Formula & Space group & System & Functional & Remark & Result & observed \\
\hline
h-BN & - & strained +3% in shear between [11$\bar{2}$0] and [1$\bar{1}$00] & HISS & - & computed smallest direct gap 6.659 eV & BN (hexagonal (h-BN), P63/mmc): smallest direct gap = 6.4 eV (film, 300 K, photocurrent spectroscopy) \\
lead tin telluride Pb$_3$SnTe$_4$ & R$\bar{3}$m, No. 166 & - & MACE-MPA-0 (machine-learned potential) & without LO-TO splitting & highest zone-center phonon frequency 144 cm-1 & Sn0.25Pb0.75Te (alloy, Fm-3m): highest zone-centre phonon = 35.7 cm⁻¹ (film, 300 K, infrared reflectivity) \\
Si$_3$CSn$_2$ & Imm2, No. 44 & biaxial ε$_∥$ = -0.75%, (100) plane & PET-OMAD-S (machine-learned potential) & without LO-TO splitting & highest zone-center phonon frequency 543 cm-1 & - \\
GaAl3P3Sb & Amm2 & - & SOGGA & without LO-TO splitting & highest zone-center phonon frequency 416 cm-1 & - \\
VPt & P4/mmm & -2% uniaxial strain along [001] & PBEsol+D3(BJ)-ATM & - & volume 13.3 Å³/atom & unstrained VPt (P4/mmm): volume = 14.08 Å³/atom (diffraction) \\
Na$_2$POF$_5$ & Imm2, No. 44 & - & RPA@r²SCAN & doubtful: it includes the strain energy of another functional's geometry & formation energy -2.67 eV/atom & - \\
lead cadmium tin sulfide PbCdSnS$_3$ & P3m1, No. 156 & - & HSE06 & - & formation energy -0.51 eV/atom & - \\
Rb$_6$OTe$_2$ & Fm$\bar{3}$m, No. 225 & fixed Cs$_6$OTe$_2$ cell & N12 & without LO-TO splitting & highest zone-center phonon frequency 265 cm-1 & - \\
SrS2 & I4/mcm & at 1.5 GPa & r2SCAN & - & change in volume -2.646 % & - \\
TiCo$_2$In intermetallic & Fm$\bar{3}$m, No. 225 & - & OFR2 & - & volume 13.5 Å³/atom & - \\
magnesium rhodium nickel carbide MgRh$_2$NiC & P4/mmm, No. 123 & biaxial ε$_∥$ = -2.4%, (110) plane & LDA & - & density of states within about 0.2 eV of the Fermi level 0.272 states/eV per atom; energy relative to the unstrained cell 16.94 meV/atom; mean in-plane stress, positive in tension -9.629 GPa & - \\
hafnium antimonide HfSb$_2$ & I4/mmm, No. 139 & - & LAK & - & density of states within about 0.2 eV of the Fermi level 0.404 states/eV per atom; mean Fermi velocity 8.693 10⁵ m/s & - \\
Ag$_2$Cu$_3$In intermetallic & P$\bar{6}$2m, No. 189 & - & AM05 & - & volume 14.9 Å³/atom & - \\
strontium selenide SrSe$_4$ & Cmmm, No. 65 & - & PBEsol & without LO-TO splitting & highest zone-center phonon frequency 267 cm-1 & - \\
Li$_3$SeF & Pm$\bar{3}$m, No. 221 & - & GAM & - & computed band gap 3.27 eV & - \\
BaZrIr intermetallic & P4/nmm, No. 129 & - & r²SCAN+SOC & - & volume 28.2 Å³/atom & - \\